First-principles data

- Te$_2$Se (P6$_3$mc, No. 186): HSE06 theoretical E$_g$ (direct) 0.88 eV
- Ga$_2$GeTe (I$\bar{4}$2d, No. 122): HSE06+D3 theoretical E$_g$ (direct) 1.27 eV, theoretical band gap with SOC 1.09 eV, ρ 5.51 g/cm3, energy above the lowest-energy combination of other phases -8 meV per atom
- ordered Cd$_{0.8}$Zn$_{0.2}$Te (I$\bar{4}$m2, No. 119): HSE06 theoretical E$_g$ (direct) 1.65 eV, theoretical band gap with SOC 1.35 eV; vs expt.: Cd0.8Zn0.2Te (alloy, F-43m): optical gap 1.57 eV (300 K, transmission cut-on energy, optical transmission)
- Ca$_3$In$_2$O$_6$ (Pmc2$_1$, No. 26): HSE06 theoretical E$_g$ (direct) 3.89 eV
- BaPb$_4$Zr$_2$Ti$_3$O$_{15}$ (Pm, No. 6): HSE06 theoretical E$_g$ (direct) 3.59 eV, theoretical band gap with SOC 3.49 eV, ρ 7.41 g/cm3, energy above the lowest-energy combination of other phases 36 meV per atom
- BaGe(PO$_4$)$_2$ (P$\bar{3}$, No. 147): r²SCAN+rVV10 theoretical E$_g$ (direct) 5.79 eV
- ordered Sr$_{0.5}$Ca$_{0.5}$O$_2$ (C2, No. 5): HSE06 theoretical E$_g$ (direct) 5.60 eV
- BaAl$_2$Ti$_2$O$_8$ (P$\bar{3}$, No. 147): HSE06 theoretical E$_g$ (direct) 6.60 eV, theoretical band gap with SOC 6.57 eV
- CaIn$_2$O$_4$ (Fd$\bar{3}$m, No. 227): HSE06 theoretical E$_g$ (direct) 3.58 eV, ρ 5.57 g/cm3, energy above the lowest-energy combination of other phases -21 meV per atom; vs expt.: CaIn2O4 (orthorhombic, Pnma): band gap 3.88 eV (powder, diffuse reflectance)
- Ag$_2$BiO$_3$ (Pnn2, No. 34): HSE06 theoretical E$_g$ (direct) 1.65 eV; vs expt.: band gap 1.25 eV (orthorhombic Pnn2, ceramic, spectroscopic ellipsometry)
- ZnBe$_2$Se$_3$ (Fdd2, No. 43): HSE06 theoretical E$_g$ (direct) 3.51 eV
- AgBiW2O8 (C2/m): HSE06 theoretical E$_g$ (direct) 3.91 eV
- hollandite-type MnO$_2$: HSE06 theoretical E$_g$ (direct) 3.15 eV, ρ 4.34 g/cm3, energy above the lowest-energy combination of other phases -40 meV per atom; vs expt.: density 4230 kg/m³ (cryptomelane, α); MnO2 (β, P42/mnm): band gap 0.26 eV
- Ba2LuAgO4 (P4/mmm): HSE06 theoretical E$_g$ (direct) 3.27 eV
- ordered Mg$_{0.25}$Zn$_{0.75}$Te (I$\bar{4}$2m, No. 121): HSE06 theoretical E$_g$ (direct) 2.39 eV; vs expt.: Mg0.25Zn0.75Te (alloy, F-43m): band gap 2.4 eV (UV-vis-NIR transmittance)
- AgNi(CN)$_4$ (Cmcm, No. 63): HSE06 theoretical E$_g$ (direct) 2.39 eV, theoretical band gap with SOC 2.39 eV